Calculated properties

1. Au4InGe (R3): PET-OMAD-S (machine-learned potential) atomic volume 17.9 A^3/atom
2. BVSi₂ (R3m, no. 160): PBE atomic volume 12.5 A^3/atom
3. ordered Hf₀.₇₅Ti₀.₂₅Se₂ (C2/m, no. 12): optB88-vdW atomic volume 24.7 A^3/atom
4. HgCd₅Se₆ (Cm, no. 8): Stillinger-Weber (force field) atomic volume 27.8 A^3/atom
5. AlYN₂ (P3m1, no. 156): PET-OMAD-S (machine-learned potential) atomic volume 14.0 A^3/atom
6. B₂NSb (R3m, no. 160): SevenNet-0 (machine-learned potential) (remark: doubtful: it relaxed to a cell whose proportions differ from the given one's by over 8%) atomic volume 11.4 A^3/atom
7. Si₃CO₈ (C2/m, no. 12), at 8 gigapascals: PBE atomic volume 7.6 A^3/atom
8. titanium monosilicide (Fm3̄m, no. 225): PBE atomic volume 16.5 A^3/atom
9. bcc cobalt metal: PBE atomic volume 11.2 A^3/atom [measured: Co (Fm-3m): volume = 11.13 Å³/atom (291 K, diffraction)]
10. BaH2GeO4 (I-42d): SevenNet-l3i5 (machine-learned potential) atomic volume 13.2 A^3/atom
11. Al₂TiScO₆ (P3̄m1, no. 164): PBEsol atomic volume 10.1 A^3/atom
12. SnTi₂PbO₆ (P4/mmm, no. 123), at 3 gigapascals: PBEsol atomic volume 11.7 A^3/atom
13. ordered In₀.₅Ga₀.₅Sb (P3m1, no. 156), (0001)-plane biaxial strain: -1%: PBEsol atomic volume 30.9 A^3/atom
14. In₄NAs₃ (Cmmm, no. 65): PBE atomic volume 21.1 A^3/atom
15. AlGaNAs (Pmm2): PBE atomic volume 16.6 A^3/atom
16. magnesium metagermanate (C2/m, no. 12): PBE atomic volume 11.3 A^3/atom [measured: MgGeO3 (C2/c): volume = 10.88 Å³/atom (293 K, diffraction)]